First-principles data

With optPBE-vdW, we obtain for the (010) surface of Ti2N2S (Cmc21) (11.8 Å film) (remark: doubtful: it includes the strain energy of another functional's geometry) a surface energy of 1.30 J/m².

Calculations on the (100) surface of Pb4SnS5 (C2/m) (12.0 Å film) with PBEsol yield a computed band gap of 0.76 eV. As measured, bulk Pb0.8Sn0.2S (alloy, Pnma) has a band gap of 1.22 eV (295 K, diffuse reflectance).